| crystal | space group | case | functional | remark | maximum zone-center phonon frequency (no LO-TO splitting) [cm^-1] | experimental value |
|---|---|---|---|---|---|---|
| BCl3 (trichloroborane) | P6_3/m | at p = 1 GPa | r²SCAN+D3(BJ) | without LO-TO splitting | 930 | - |
| spinel magnesium orthogermanate | - | at p = 3 GPa | PET-OMat-S (machine-learned potential) | without LO-TO splitting | 732 | Mg2GeO4 (Fd-3m) at ambient pressure: highest zone-centre phonon = 777 cm⁻¹ (powder, Raman) |